r2SCAN run on beta-Sn (No. 141), +1.6% biaxial strain in the (001) plane (remark: without LO-TO splitting) finished: maximum zone-center phonon frequency (no LO-TO splitting) = 116 cm^-1; vs experiment: unstrained Sn (beta-Sn, body-centred tetragonal, I41/amd): highest zone-centre phonon = 125.1 cm⁻¹ (300 K, Raman scattering)
PBEsol run on epsilon-FeSi (No. 198) (remark: without LO-TO splitting) finished: maximum zone-center phonon frequency (no LO-TO splitting) = 482 cm^-1; vs experiment: highest zone-centre phonon = 436 cm⁻¹ (cubic B20, Raman scattering)
r2SCAN run on rock-salt NSc (No. 225), +1.5% biaxial strain in the (001) plane (remark: without LO-TO splitting) finished: maximum zone-center phonon frequency (no LO-TO splitting) = 331 cm^-1; vs experiment: NSc (Fm-3m): highest zone-centre phonon = 340.7 cm⁻¹ (film, spectroscopic ellipsometry)
PBEsol run on wurtzite CuI (remark: without LO-TO splitting) finished: maximum zone-center phonon frequency (no LO-TO splitting) = 154 cm^-1; vs experiment: CuI (F-43m): highest zone-centre phonon = 126 cm⁻¹ (300 K, inelastic neutron scattering)
PBEsol run on Sc2Al (P63/mmc) (remark: without LO-TO splitting) finished: maximum zone-center phonon frequency (no LO-TO splitting) = 307 cm^-1
PET-OMat-S (machine-learned potential) run on HgZn2S3 (I-4m2) (remark: without LO-TO splitting) finished: maximum zone-center phonon frequency (no LO-TO splitting) = 296 cm^-1
PET-OMAD-S (machine-learned potential) run on SSiZr (No. 129) (remark: without LO-TO splitting) finished: maximum zone-center phonon frequency (no LO-TO splitting) = 358 cm^-1; vs experiment: highest zone-centre phonon = 347 cm⁻¹ (tetragonal PbFCl-type, single crystal, 300 K, Raman spectroscopy)
r2SCAN run on fluorite-type H2Lu, +1.5% biaxial strain in the (001) plane (remark: without LO-TO splitting) finished: maximum zone-center phonon frequency (no LO-TO splitting) = 1208 cm^-1; vs experiment: unstrained H2Lu (Fm-3m): highest zone-centre phonon = 1200 cm⁻¹ (powder, Raman spectroscopy)